Task: estimate the B3LYP result for CuBiOSe in P4/nmm (r²SCAN-relaxed geometry).
Answer: computed band gap 1.50 eV
Measurements on it find a band gap of 0.8 eV (ZrCuSiAs type).

Task: estimate the PBE0 result for CdI2-type ZrSe₂.
Answer: computed band gap 1.76 eV
In the lab, it shows a band gap of 1.18 eV.

Task: estimate the PBE0 result for NdTe₂ in P4/nmm (remark: 4f levels left out).
Answer: computed band gap 0.00 eV
As measured, it has a band gap of 0.48 eV.

Q: What does optB86b-vdW give for CoS₂ in Pa3̄?
A: The computed band gap is 0.00 eV.
Measurements on it find a band gap of 0 eV (a metal, no gap).

Task: estimate the r2SCAN+U, with Eu²⁺ and U = 5 eV result for EuSe₂ in I4/mcm (at the r2SCAN+rVV10 geometry).
Answer: computed band gap 0.23 eV

Q: What does revPBE give for corundum-type Ti2O3 in R-3c?
A: The computed band gap is 0.00 eV.
Measurements on Ti2O3 (R-3c) find a band gap of 0.1 eV (corundum, approximate, low-temperature insulating phase).

Q: What does HSE06+D3 give for Mn3Al2Si3O12 in Ia-3d (remark: D3 may have made this false)?
A: The computed band gap is 5.49 eV.

Task: estimate the G0W0 from r2SCAN result for Nb₆K₄O₁₇ in Pna2₁ (r²SCAN-relaxed geometry).
Answer: computed band gap 4.73 eV
When it is measured, the band gap is 3.4 eV (layered structure).

Q: What does PBE+D3 give for LiCsSO₄ in Pnma?
A: The computed band gap is 5.39 eV.

Q: What does an optimally tuned hybrid give for ZnErCsSe₃ in Cmcm (at the r2SCAN+rVV10 geometry) (remark: 4f levels left out)?
A: The computed band gap is 3.80 eV.
Experiment gives it an optical gap of 2.56 eV (for the face normal to the 10.9 Å axis, at an unstated temperature, by optical absorption, on a single crystal).

Task: estimate the r2SCAN+D4 result for OsGe2 in C2/m.
Answer: computed band gap 0.00 eV

Q: What does PBE0 give for elpasolite BiAgCs₂Cl₆ (at the r2SCAN+rVV10 geometry)?
A: The computed band gap is 3.41 eV.
In experiments on BiAgCs2Cl6 (Fm-3m), the optical gap is 2.77 eV (at an unstated temperature).

Task: estimate the QSGW with the vertex result for SrB₆ in Pm3̄m (geometry optimized with HSE06).
Answer: computed band gap 0.85 eV
In the lab, SrB6 (Pm-3m) shows a band gap of 1.0 eV (cubic hexaboride (CaB6 type), 20 K, ARPES).

Q: What does rev-vdW-DF2 give for ThOSe in P4/nmm?
A: The computed band gap is 0.76 eV.
In experiments on it, the band gap is 1.65 eV (single crystal, single-crystal optical absorption).

Q: What does evGW0 give for InYBa₂Se₅ in Cmc2₁ (at the r2SCAN+rVV10 geometry)?
A: The computed band gap is 2.66 eV.
Experiment gives it a band gap of 2.31 eV (powder, diffuse reflectance).

Task: estimate the PBE0 result for Hg₃Bi₂S₂Cl₈ in C2/m (at the r2SCAN+rVV10 geometry).
Answer: computed band gap 4.74 eV
Experiment gives it a band gap of 3.26 eV (optical measurement).

Q: What does HLE17 give for demicheleite-(I) (BiSI) (at the r2SCAN+rVV10 geometry)?
A: The computed band gap is 2.23 eV.
Experiment gives it a band gap of 1.59 eV.

Task: estimate the G0W0 from r2SCAN result for zinc blende BP in F4̄3m (r²SCAN-relaxed geometry).
Answer: computed band gap 2.15 eV
As measured, BP (F-43m) has a band gap of 2.0 eV (298 K).

Q: What does r2SCANh give for Ni₃TeO₆ in R3?
A: The computed band gap is 3.08 eV.
In experiments on it, the optical gap is 2.6 eV (roughly, the onset of strong interband transitions, at 4.2 and 300 K, from optical transmittance, on a single crystal).

Task: estimate the G0W0 from r2SCAN result for spinel Cr₂CoO₄ (at the r2SCAN+U geometry) (remark: by VASP).
Answer: computed band gap 2.69 eV
In the lab, it shows a band gap of 2.5 eV (single crystal, 10 K, optical conductivity onset from reflectivity).

Task: estimate the BEEF-vdW result for Tm2CdS4 in Fd-3m (remark: 4f levels left out).
Answer: computed band gap 1.34 eV
Experiment gives it a band gap of 2.4 eV (spinel).

Q: What does r²SCAN give for α-quartz GeO₂ in P3₁21?
A: The computed band gap is 4.08 eV.
Measurements on GeO2 (P3121) find a band gap of 6.6 eV (hexagonal, quartz type).

Task: estimate the revTPSS result for hexagonal NiS.
Answer: computed band gap 0.00 eV
Experiment gives NiS (P63/mmc) a band gap of 0.15 eV (hexagonal NiAs-type, low-temperature phase, single crystal, optical reflectivity).

Task: estimate the G0W0 from r2SCAN, plus r2SCAN's shift by spin-orbit coupling result for Sn₂P₂Se₆ in P2₁/c (at the r2SCAN+rVV10 geometry).
Answer: computed band gap 1.95 eV
Experimentally, it has a band gap of 1.73 eV (single crystal).

Q: What does HSE06 with spin-orbit coupling give for pyrite-type OsTe₂ (r²SCAN-relaxed geometry)?
A: The computed band gap is 0.32 eV.

Q: What does AM05 give for layered LiCoO2 in R-3m?
A: The computed band gap is 0.94 eV.

Q: What does B3LYP give for Bi₃TeO₉B in P6₃ (r²SCAN-relaxed geometry)?
A: The computed band gap is 4.46 eV.

Q: What does HSE06+D3 give for ZnEuGeS₄ in Fddd?
A: The computed band gap is 0.89 eV.
In experiments on ZnEuGeS4 (orthorhombic, Fdd2), the band gap is 2.26 eV (single crystal).

Q: What does GGA-PBEsol give for Cs2AgF4 in Cmce?
A: The computed band gap is 0.43 eV.
Measurements on Cs2AgF4 (phase not stated) find an optical gap of 2.2 eV (charge-transfer absorption, optical absorption).

Q: What does PBEsol with ACBN0's U's give for AgBiP2Se6 in R-3 (on the r2SCAN+rVV10 structure)?
A: The computed band gap is 1.61 eV.
As measured, it has a band gap of 1.44 eV (single crystal, optical transmission).

Q: What does DD-RSH-CAM with spin-orbit coupling give for orthorhombic CrAg₂O₄ (r²SCAN-relaxed geometry)?
A: The computed band gap is 3.37 eV.
Measurements on it find a band gap of 1.69 eV (orthorhombic, powder, 300 K, UV-vis diffuse reflectance).

Q: What does HSE give for InNaTe₂ in I4/mcm?
A: The computed band gap is 1.40 eV.